PET-OMat-S (machine-learned potential) run on monoclinic SnWO5 (Pm) finished: bulk modulus = 116 GPa
r2SCAN run on cubic VRuSi (F-43m) finished: density of states within about 0.2 eV of the Fermi level = 1.458 states/eV per atom, mean Fermi velocity = 2.353 10⁵ m/s
LDA+SOC run on hexagonal LiB (P63/mmc) finished: calculated band gap = 0.00 eV
HSE03 run on orthorhombic CuGaSn2O6 (Pmm2), at the lattice parameters of CuInSn2O6 finished: largest spin moment on one atom = 0.290 μB
PBE run on Mn3Pd9B5 (P-62m) finished: largest spin moment on one atom = 3.940 μB
PBEsol run on Fe2PdNi (Pmm2) finished: density of states within about 0.2 eV of the Fermi level = 0.900 states/eV per atom, mean Fermi velocity = 3.015 10⁵ m/s, spin polarisation near the Fermi level = -66.29 %, largest spin moment on one atom = 2.758 μB
r2SCAN+D3(BJ)-ATM run on tetragonal ordered Ge0.5Si2.5N4 (I-4), under biaxial strain of +4.5% in the (100) plane, other dimensions fixed finished: mean electron mass = 0.44 m_e
PBE run on HfMo2N3 (P63/mmc), +2% biaxial strain in the (11-20) plane finished: density of states within about 0.4 eV of the Fermi level = 0.356 states/eV per atom
SevenNet-l3i5 (machine-learned potential) run on orthorhombic MnFe2Co8Ni (Cmm2), (001) in-plane biaxial strain of -2.4% finished: volume = 11.1 Å³/atom
PET-OMAD-S (machine-learned potential) run on monoclinic ordered CoGe0.5Si0.5 (P21), (100) in-plane biaxial strain of -2.4% finished: volume = 10.9 Å³/atom
PBEsol run on PdPtI4 (Pc) (remark: doubtful) finished: mean electronic relative permittivity = 15.63, long-wavelength refractive index (mean over directions) = 3.953
mBJ run on Cr2O3 (R-3c), at 10 GPa finished: largest spin moment on one atom = 2.701 μB; vs measured: Cr2O3 (R-3c) at ambient pressure: ordered moment = 2.48 μB (for Cr, spherical neutron polarimetry)
PBEsol run on rhombohedral ordered Sc0.5In0.5N (R-3m) finished: lowest optical phonon at the zone centre (negative if imaginary) = 133.2 cm⁻¹, mean electronic relative permittivity = 9.094
LDA run on orthorhombic Si5C7 (Amm2), under 1.5 GPa pressure finished: density of states within about 0.4 eV of the Fermi level = 0.243 states/eV per atom
PBE run on Nb5Si3 (P63/mcm), -3% biaxial strain in the (11-20) plane finished: volume = 15.8 Å³/atom; vs measured: unstrained Nb5Si3 (I4/mcm): volume = 15.91 Å³/atom (diffraction)
LDA run on trigonal CrS2 (P-3m1), ε_[1-100] = -2.4%, uniaxial finished: net moment = 0.68 μB/atom
PBE run on orthorhombic Cu2FeSnS4 (Fmm2), (001) in-plane biaxial strain of +3% finished: net moment = 0.00 μB/atom
LDA run on tetragonal CdO (P4/nmm) finished: lowest optical phonon at the zone centre (negative if imaginary) = -210.4 cm⁻¹
PBE run on cubic RuSi (P213), at the lattice parameters of CoSi finished: bulk modulus = 522 GPa
PBE run on rhombohedral Tb2Fe8Co6Tl3 (R-3m) finished: lattice constant a = 8.792 Å, lattice constant c = 13.12 Å
PBEsol run on InAl2N3 (Cc) finished: shortest distance from In to its first shell of neighbours = 2.128 Å, longest distance from In to its first shell of neighbours = 2.169 Å
optB88-vdW run on cubic ordered Rb0.5K0.5Au (Fm-3m) finished: lowest optical phonon at the zone centre (negative if imaginary) = 41.12 cm⁻¹
PBE run on Fe2AlB2 MAB phase, (001) in-plane biaxial strain of -0.8% finished: net moment = 0.54 μB/atom; vs measured: unstrained Fe2AlB2 (orthorhombic Fe2AlB2 type, Cmmm): saturation moment per atom = 0.5 μB (powder, SQUID magnetometry)
PBEsol run on monoclinic Fe3Li3Se4 (Cm) finished: shortest distance from Fe to its first shell of neighbours = 2.365 Å, longest distance from Fe to its first shell of neighbours = 2.421 Å
MACE-MPA-0 (machine-learned potential) run on tetragonal Ba3ZrTi2O9 (P4mm), ε_[100] = +1%, uniaxial finished: volume = 14.0 Å³/atom
SevenNet-l3i5 (machine-learned potential) run on rhombohedral BiFeO3 (R3c), under 10 GPa pressure finished: volume = 11.7 Å³/atom; vs measured: BiFeO3 (R3c) at ambient pressure: volume = 12.47 Å³/atom (295 K, diffraction)
PBEsol run on tetragonal TaTe4 (P4/mcc) finished: density = 7.979 g/cm³, mean distance to the nearest neighbour = 2.866 Å, lattice constant a = 6.513 Å, lattice constant c = 6.784 Å, mean distance from the Ta site to its 8 nearest neighbours = 2.866 Å; vs measured: a = 6.51, c = 6.81 Å (powder X-ray diffraction)
PET-OMat-S (machine-learned potential) run on orthorhombic Zr3Ag3Au2 (Pmm2) finished: volume = 19.4 Å³/atom
PBEsol run on tetragonal CaCuO2 (P4/mmm), (100) in-plane biaxial strain of -4.5% finished: volume = 10.8 Å³/atom
MACE-MPA-0 (machine-learned potential) run on tetragonal WHfS4 (I-4) finished: volume = 26.0 Å³/atom
HSE06@PBE run on Na2ZnBr4 (Pnma), -1.5% biaxial strain in the (001) plane finished: calculated smallest direct gap = 4.996 eV
PBE run on orthorhombic ordered GaP0.8Sb0.2 (Imm2) finished: energy of formation = -0.33 eV/atom